DFT results

| Formula | Symmetry | Case | Theory | Remark | Result | measured |
|---|---|---|---|---|---|---|
| tetragonal LaCuOSe (lanthanum copper oxyselenide) | No. 129 | +2% biaxial strain in the (001) plane | DFT-PBEsol | - | cell length a 4.097 Å; unit-cell edge length c 8.435 Å; D_calc 6.976 g/cm³; mean nearest-neighbour (NN) spacing 2.432 Å; distance from selenium to the closest atom in its first coordination shell 2.493 Å; longest Se–neighbour distance in the first coordination sphere 2.493 Å | unstrained LaCuOSe (P4/nmm): a = 4.067, c = 8.797 Å (diffraction) |
| SnGeSi | C2/m | -0.5% biaxial strain in the (001) plane | DFT (LDA) | - | average DOS within approximately ±0.2 eV of the Fermi level 0.057 states/eV per atom; strain energy Es 0.521 meV/atom; average in-plane stress (tensile positive) -0.676 GPa | - |
| orthorhombic Cd3ZnHgSeTe4 | No. 21 | - | DFT-r2SCAN | - | electron effective mass m* 0.07 mₑ | - |
| hexagonal NaCaP | No. 189 | - | DFT-PBEsol | without LO-TO splitting | top zone-centre optical mode 292 1/cm | - |